Simulation summary

Within rVV10, CdPtSn2O6 [Cmmm] (-0.75% uniaxial strain along [001]) is found to have a theoretical bandgap of 0.00 eV.
Ba2AgAu4As3 [P-4m2, tetragonal] (lattice parameters set to Ba2AgAu4Sb3 values) was studied in hybrid DFT (HSE06), where its theoretical bandgap equals 0.00 eV.
Sn3SeS5 [R3] was studied in HISS, where its theoretical bandgap equals 2.42 eV.
Within HISS, La4Ga2Pb3Ge3 [C2] is found to have a theoretical bandgap of 0.00 eV.
Within HISS+SOC, Ti3Ir2Pt [P4/mmm, tetragonal] (under biaxial strain of +2.4% in the (001) plane) is found to have a theoretical bandgap of 0.00 eV.
δ′-Ti2N [I41/amd] (+2% biaxial strain in the (001) plane, other dimensions held) was studied in hybrid DFT (HSE06), where its theoretical bandgap equals 0.00 eV.
Within AM05, SrSn2Te3 [C2/m] is found to have a theoretical bandgap of 0.66 eV.
Within optB88-vdW, calcium wolframate [I41/a, tetragonal] (shear strain of +1.5% between the [001] and [110] directions) is found to have a theoretical bandgap of 4.18 eV.
HfZr3Br8 [R3m, rhombohedral] (lattice parameters set to HfZr3Cl8 values) was studied in HSE06+D3, where its theoretical bandgap equals 0.93 eV.
NaEuS2 [R-3m, rhombohedral] was studied in hybrid DFT (HSE06) (remark: doubtful), where its theoretical bandgap equals 1.09 eV.
Li2ZnPbO4 [I-42m, tetragonal] was studied in evGW@r2SCAN, where its theoretical bandgap equals 3.09 eV.
Within PBEsol+D3(BJ), Tl2GeS [I-42d] is found to have a theoretical bandgap of 0.00 eV.
Within DFT (PBEsol), RbCd3ZnPAs2 [Pmm2, orthorhombic] (lattice parameters set to RbMg3ZnPAs2 values) is found to have a theoretical bandgap of 0.17 eV.
L21 TiPd2In was studied in hybrid DFT (HSE06), where its theoretical bandgap equals 0.00 eV.
Within r2SCAN+SOC, In4PAsSb2 [Amm2] is found to have a theoretical bandgap of 0.00 eV.
Within GW (G0W0@PBEsol), Cu4SnSiS6 [Cm, monoclinic] (under biaxial strain of -1.2% in the (001) plane) is found to have a theoretical bandgap of 0.94 eV. Experiment gives unstrained Cu2Sn0.5Si0.5S3 (alloy, Cc) a band gap of 1.4 eV.
Within PBEsol+SOC, HoCo3B2 [P6/mmm, hexagonal] (uniaxially strained by +3% along [11-20], zero transverse strain) is found to have a theoretical bandgap of 0.00 eV.
Ba2HfS2Se2 [I4/mmm] (+1.2% biaxial strain in the (001) plane) was studied in DFT (PBEsol), where its theoretical bandgap equals 0.51 eV.
Within WC, MgTaCu2 [Fm-3m] is found to have a theoretical bandgap of 0.00 eV.
Within hybrid DFT (HSE06), rhombohedral Al4C3 [R-3m] (+3.6% shear strain between [0001] and [11-20]) is found to have a theoretical bandgap of 2.07 eV. In the lab, unstrained Al4C3 (R-3m) shows a band gap of 3.0 eV (approximate value).
Within hybrid DFT (HSE06), beta-beryllium monoxide (under biaxial strain of +4.5% in the (110) plane) is found to have a theoretical bandgap of 8.25 eV. In the lab, unstrained BeO (P63mc) shows a band gap of 10.5 eV (300 K, average over anisotropy).
BeAg2TiS4 [I-42m, tetragonal] (-2% [100] uniaxial strain) was studied in TASK (remark: doubtful: the differences between the cells may be largely numerical noise or rounding), where its theoretical bandgap equals 1.49 eV.
AcScTeO6 [P312, trigonal] (+1% [0001] uniaxial strain) was studied in hybrid DFT (HSE06), where its theoretical bandgap equals 4.88 eV.
Sc2SeS2 [Pm, monoclinic] was studied in hybrid DFT (HSE06), where its theoretical bandgap equals 2.13 eV.